Computed values

Crystal & Symmetry & Theory & Volume [Å³/atom] & experimental value \\
\hline
Y3Rh2AuIn3 & P-62m & r²SCAN & 22 & - \\
Tl3LaSm2S6 & C2/m & r2SCAN+rVV10 & 28 & - \\
LaPdCu4 & F-43m & r²SCAN & 15 & - \\
Sr2CuAuAs2 & P-6m2 & r²SCAN & 24 & - \\
Ca2La4Sb3N2 & I4/mmm & r2SCAN+rVV10 & 28 & - \\
Tl2TiI2Cl4 & I4/mmm & r2SCAN+rVV10 & 30 & - \\
Ce3Cd2As6 & P-1 & r²SCAN & 24 & Ce3Cd2As6 (C2/m): volume 23.97 Å³/atom (293 K, diffraction) \\
LaV2Si2C & P4/mmm & r²SCAN & 16 & - \\
K3NiBrF6 & P4/mbm & r2SCAN+U & 18 & - \\
Co9Si4B2 & I-42m & r²SCAN & 10 & - \\
RbCrH2F6 & C2/c & r2SCAN+U+rVV10 & 13 & - \\
V12CoGe3 & Pmmm & r²SCAN & 13 & - \\